KReO4 (I41/a): theory against experiment

Formation energy. Calculations give -1.96 eV/atom with the RPA on formation and cohesion (on r²SCAN's orbitals), -1.947 eV/atom with DFT-PBE, -2.063 eV/atom with r²SCAN+rVV10, -1.873 eV/atom with DFT-HSE06 and -2.054 eV/atom with DFT-r2SCAN. In the lab it is -1097 kJ/mol, or -1.8949 eV/atom (formation enthalpy, 298 K), -264.02 kcal/mol, or -1.9082 eV/atom (formation enthalpy, 298 K), -263 kcal/mol, or -1.9 eV/atom (formation enthalpy) and -1104 kJ/mol, or -1.907 eV/atom (formation enthalpy, 298 K).

Bulk modulus. Calculations give 18 GPa with DFT-PBE, 25 GPa with DFT-r2SCAN and 30 GPa with r²SCAN+rVV10. In the lab it is 18 GPa.

Lattice constant a. Calculations give 5.697 Å with DFT-r2SCAN. Measurements give 5.675 Å (scheelite) and 5.66 Å (diffraction).